Simulation summary

At the PET-MAD-S 1.6 (machine-learned potential) level, 4Hc-TaSe2 (P63mc) (remark: doubtful: it includes the strain energy of another functional's geometry) shows a ΔE (vs. R3m phase) of -1.34 meV per atom. According to RPBE+D3, trigonal CdMg2PAs (P3m1) has a calculated direct gap Eg,dir of 0.695 eV. According to DFT-r2SCAN, anhydrite (CaSO4) (Cmcm) (-1.6% uniaxial strain along [100]) has a V/N of 13 Å3/atom. Experiment gives unstrained CaSO4 (Cmcm) a volume of 12.63 Å³/atom (diffraction). According to RPBE, BiGaO3 (P63/mmc) has a conduction-band effective mass of 0.32 m₀. At the DFT-PBEsol level, InGaNSb (P3m1) (remark: doubtful) shows an average vF of 3.924 10⁵ m/s. At the PET-OMat-S (machine-learned potential) level, body-centered tetragonal Ga shows a c11 of 46.11 GPa, a c12 of 56.38 GPa, a c13 of 41.38 GPa, a c33 of 58.05 GPa and a c44 of -6.06 GPa. At the DFT-PBE level, rhombohedral RuCo (R-3m) (remark: not the ground state) shows a density of states within about 0.2 eV of the Fermi energy of 1.329 states/eV per atom and an average vF of 4.189 10⁵ m/s. At the optB86b-vdW level, trigonal Sn2PbSSe2 (P-3m1) (biaxial ε∥ = -2.4%, (11-20) plane) shows a strain energy per atom of 10.46 meV per atom and a mean in-plane normal stress in the tension-positive convention of -2.617 GPa.